Computed values

Crystal; Symmetry; Theory; Formation energy [eV atom⁻¹]; measured
Pb₅PdCs₂; I4/mcm, no. 140; r2SCAN+rVV10; -0.25; -
ReOCl₃; P4₂/mnm, no. 136; DFT (r2SCAN); -1.09; -
SiH₂F₂·H₂O; P2₁, no. 4; r2SCAN+D4; -1.44; -
cubic CuSe₂; -; DFT (r2SCAN); -0.13; CuSe2 (phase not stated): formation enthalpy -41.2 kJ/mol (298 K)
BeH₂B₂O₅; C2, no. 5; r2SCAN0; -2.16; -
CuY; Pm-3m, no. 221; DFT (r2SCAN); -0.22; formation enthalpy -39 kJ/mol
Cs2Ag2ZnP2; C2/m; hybrid DFT (HSE06); -0.38; -
Al₂AuAgCa; P4/nmm, no. 129; DFT (r2SCAN); -0.50; -